DFT results

We ran HSE06 on Mg2CdZn2O5 (space group #160) and found that its V/N is 12.7 Å³ per atom.

We ran optB86b-vdW on Sn2PtSSe5 (space group #156) (under 4 GPa pressure) and found that its V/N is 21.7 Å³ per atom.

In the lab, KAgC2N2 (P-31c) shows a volume of 23.02 Å³/atom (diffraction). We ran LDA on KAgC2N2 (space group #12) (remark: doubtful: it relaxed to a cell whose proportions differ from the given one's by over 8%) and found that its V/N is 20.0 Å³ per atom.

We ran r2SCAN+rVV10 on MoRh2 (space group #194) and found that its V/N is 14.5 Å³ per atom.

We ran r2SCAN+SOC on Ta2WB4 (space group #71) and found that its V/N is 10.1 Å³ per atom.

We ran HSE06 on CsSbI6 (space group #166) and found that its V/N is 46.7 Å³ per atom.

Experiment gives SnSe2 (P-3m1) a volume of 25.74 Å³/atom (diffraction). We ran HSE06+D3 on CdI2-type SnSe2 and found that its V/N is 26.7 Å³ per atom.

We ran r²SCAN on CaPtP (space group #187) and found that its V/N is 19.9 Å³ per atom.

When Ag2GeSiS4 (space group Fmm2) is calculated with PET-OMat-S (machine-learned potential), the V/N is 22.1 Å³ per atom.

We ran PET-OMAD-S+D3(BJ) (machine-learned potential) on BeZn4SeTe4 (space group #44) ((001) plane strained biaxially by +0.75%) and found that its V/N is 24.8 Å³ per atom.

In experiments on S (Fddd), the volume is 25.76 Å³/atom (298 K, diffraction). We ran vdW-DF-cx on S (space group #67) and found that its V/N is 23.5 Å³ per atom.

Experimentally, MgMoO4 (C2/m) has a volume of 13.23 Å³/atom (293 K, diffraction). When MgMoO4 (space group #14) is calculated with PBEsol, the V/N is 26.8 Å³ per atom.

We ran optB86b-vdW on Ca2Au2PAs (space group #156) (under 4 GPa pressure) and found that its V/N is 20.1 Å³ per atom.

Measurements on Mn4N (Pm-3m) find a volume of 11.57 Å³/atom (diffraction). We ran MS-B86bl on antiperovskite Mn4N and found that its V/N is 12.4 Å³ per atom.

We ran r²SCAN on SnPb3STeSe2 (space group #25) and found that its V/N is 30.1 Å³ per atom.

When MgGa2Se2Te2 (space group C2) (-1% biaxial strain in the (100) plane) is calculated with r²SCAN, the V/N is 28.8 Å³ per atom.

We ran r²SCAN on In3BAs4 (space group Pmm2) and found that its V/N is 24.2 Å³ per atom.

When Mg3Ta2O8 (space group R-3m) is calculated with r2SCAN+rVV10, the V/N is 11.8 Å³ per atom.

Measurements on Cs3AuO (P63/mmc) find a volume of 37.49 Å³/atom (diffraction). When Cs3AuO (space group #194) is calculated with SevenNet-0+D3(BJ) (machine-learned potential), the V/N is 36.8 Å³ per atom.

When In2Al5P4As3 (space group #160) is calculated with MACE-MPA-0 (machine-learned potential), the V/N is 23.3 Å³ per atom.

When Pt7Zn (space group #225) is calculated with HSE06, the V/N is 14.9 Å³ per atom.

When Sb2OSTe (space group C2/m) is calculated with r2SCAN+D3(BJ), the V/N is 24.8 Å³ per atom.

Measurements on unstrained KTe (P63/mmc) find a volume of 42.70 Å³/atom (diffraction). We ran PBEsol on KTe (space group #55) ((001) plane strained biaxially by -1.6%) and found that its V/N is 33.3 Å³ per atom.

We ran SCAN on AlTe (space group #225) (-0.75% axial strain in the [001] direction) and found that its V/N is 24.5 Å³ per atom.

When CsAgPdO2 (space group #12) is calculated with PBEsol, the V/N is 17.1 Å³ per atom.

We ran SCAN+rVV10 on MgCdHg2Te4 (space group P-42m) and found that its V/N is 33.8 Å³ per atom.

We ran r²SCAN on Zr3NbN4 (space group #25) and found that its V/N is 11.7 Å³ per atom.

We ran r²SCAN on Cs2BaMg2S4 (space group #12) and found that its V/N is 31.8 Å³ per atom.

Experimentally, unstrained InSb (F-43m) has a volume of 34.12 Å³/atom (diffraction). When InSb-IV (space group #63) (+2.4% axial strain in the [100] direction) is calculated with HSE12s, the V/N is 28.6 Å³ per atom.

We ran PET-MAD-S 1.6 (machine-learned potential) on Ge3Sn (space group P-6m2) and found that its V/N is 26.1 Å³ per atom.

Measurements on VRu (Pm-3m) find a volume of 13.37 Å³/atom (diffraction). When B2 VRu (space group #221) is calculated with MS1, the V/N is 13.3 Å³ per atom.

When CdInGaSiO6 (space group #146) is calculated with r²SCAN, the V/N is 10.7 Å³ per atom.